{"formula": "CaScIr", "sg": "P4/nmm", "xc": "DFT (r2SCAN)", "hyperbolic spectral bandwidth Δ(ħω) [eV]": 0.00, "mean imaginary dielectric constant ε₂ due to interband transitions at wavelengths of 800 to 2500 nm": 36}
{"formula": "monoclinic Co1 F7 La1", "sg": "P21/c", "xc": "r²SCAN+U", "hole mass 5° off the ab-plane normal [m0]": 14, "hole effective mass mh* at 5° from [100] [m0]": 23, "hole effective mass along [010] [m0]": 31}
{"formula": "monoclinic caesium hydrogen sulfate", "xc": "DFT (r2SCAN)", "mean atomic volume [Å³/atom]": 16.4, "measured": "volume 16.31 Å³/atom (diffraction)"}
{"formula": "orthorhombic Ag2 B3 Ir4", "sg": "Amm2", "xc": "DFT (r2SCAN)", "lightness in the CIE L*a*b* color space": 72, "a* coordinate in CIELAB color space": 2, "b* value": -2, "C* (CIELAB color)": 3}
{"formula": "hexagonal Cu1 Ge1 Nd3 S7", "sg": "P63", "xc": "DFT (r2SCAN)", "Vzz at the Cu nucleus [×10²¹ V/m²]": 8.30, "quadrupole asymmetry parameter for copper": 0.00, "magnitude of the Cu quadrupole coupling constant [MHz]": 44.1, "max. NQR freq. (Cu) [MHz]": 22.1, "Vzz at the Ge nucleus [×10²¹ V/m²]": -2.34, "quadrupole asymmetry parameter for germanium": 0.00}
{"formula": "Na2SnSiO4(CO3)", "sg": "P21/m", "xc": "hybrid DFT (HSE06)", "calculated E_gap [eV]": 5.24}
{"formula": "tetragonal Au1 Mg2 Sn1 Sr1", "sg": "I4mm", "xc": "DFT (r2SCAN)", "400–700 nm absorption cross section per volume of a sphere in water in the small-particle limit [μm²/μm³]": 18, "700–1350 nm absorption cross section per volume of a sphere in water in the small-particle limit [μm²/μm³]": 6.7}
{"formula": "trigonal Ir1 Ti4 W1", "sg": "P-3m1", "xc": "DFT (r2SCAN)", "G [GPa]": 65.4, "Young modulus [GPa]": 175, "transverse contraction ratio": 0.34, "ρ [g/cc]": 9.99, "bulk modulus B [GPa]": 179, "AU": 0.15}
{"formula": "orthorhombic Cd1 H4 Hg3", "sg": "Immm", "xc": "r²SCAN+rVV10", "ε1 at 633 nm": 3.7, "ε2 at 633 nm": 5.4}
{"formula": "Ta6FeSn2", "sg": "P-62m", "xc": "DFT (r2SCAN)", "enthalpy of formation [eV per atom]": 0.01}
{"formula": "monoclinic Ba1 C1 I2 N2 Sr1", "sg": "Cm", "xc": "r²SCAN+rVV10", "energy above the convex hull [meV per atom]": 48, "E_coh per atom [eV per atom]": 4.91, "ρ [g/cc]": 4.43, "spin-orbit-corrected formation energy per atom [eV per atom]": -1.421}
{"formula": "tetragonal Cs1 O8 Sn4", "sg": "I4/m", "xc": "DFT (r2SCAN)", "lightness in the CIE L*a*b* color space": 23, "a* coordinate in CIELAB color space": -5, "b* value": -14, "C* (CIELAB color)": 15}